Calculated properties

PBEsol run on Al2O3 in #148, uniaxial strain ∥ [0001]: +1% finished: lowest optical phonon frequency at Γ (imaginary shown as negative) = 274.6 1/cm, relative permittivity εr (electronic contribution, averaged over directions) = 3.159, n∞ (orientational average) = 1.777, Δn (ne − no) = -0.037; vs observed: unstrained Al2O3 (corundum, R-3c): size of the birefringence 0.008 (ruby and sapphire varieties); unstrained Al2O3 (phase not stated): electronic permittivity 3.13 (square of refractive index); unstrained Al2O3 (sapphire, R-3c): refractive index 1.76 (birefringent)
MACE-MPA-0 (machine-learned potential) run on Be3MgO4 in Amm2 finished: lowest optical phonon frequency at Γ (imaginary shown as negative) = 134.3 1/cm
PBEsol run on SrLa2TiO6 in #155 finished: electron effective mass m* = 0.97 m₀
r2SCAN+rVV10 run on Al3BSb4 in #215 finished: calculated band gap Eg = 0.2 eV
PBE run on NbW2 in #139 finished: volume = 17 Å3/atom
PBE run on L12 Fe3Pt in Pm-3m finished: elastic modulus C12 = 168.5 GPa, elastic modulus C44 = 63.20 GPa, largest local spin magnetic moment μ_spin = 2.720 Bohr magnetons, Poisson's ratio νH in the Hill approximation = 0.420; vs observed: ordered moment 2.7 μB (for Fe)
PBE run on In2AsP in #11 finished: average nearest-neighbor distance at the 4-coordinate In site = 2.708 Å
MACE-MPA-0 (machine-learned potential) run on ScBiAl2O6 in R3 finished: formation energy = -2.8 eV/atom
PBE0 run on Pb2MgS2Se in P-3m1 finished: calculated smallest direct gap = 1.910 eV
PET-MAD-S 1.6 (machine-learned potential) run on CuPt-ordered In2AsSb finished: formation energy = -0.3 eV/atom
PBE run on SrCu2O2 in #141, -2% isotropic strain within the (110) plane finished: volume = 15 Å3/atom
PBE run on anatase TiO2, +2.4% isotropic strain within the (001) plane finished: lowest optical phonon frequency at Γ (imaginary shown as negative) = 26.35 1/cm, relative permittivity εr (electronic contribution, averaged over directions) = 6.789, n∞ (orientational average) = 2.606, Δn (ne − no) = -0.075; vs observed: unstrained TiO2 (anatase, I41/amd): electronic permittivity 6.25 (single crystal, from square of refractive index), refractive index 2.52 (mean index), size of the birefringence 0.073 (at 589 nm)
PBE+D3(BJ) run on Mo2S3Te in #156, -3% isotropic strain within the (0001) plane (remark: doubtful) finished: directionally averaged hole effective mass (harmonic mean) = 1.476 m₀
SevenNet-l3i5 (machine-learned potential) run on WNbVSi6 in #3, under uniaxial strain of -2.4% in the [001] direction, other dimensions fixed finished: E_strain = 7.182 meV atom⁻¹, applied uniaxial stress (σ > 0 for tension) = -7.216 GPa
PBE run on Al3InSb4 in Pm-3m finished: density of electronic states g(E) within roughly 0.2 eV on either side of the Fermi level = 0.572 states/eV per atom
PBE run on Mg2AuCd in #225 finished: density of electronic states g(E) within roughly 0.2 eV on either side of the Fermi level = 0.283 states/eV per atom, Fermi velocity averaged over the Fermi surface = 12.82 10⁵ m/s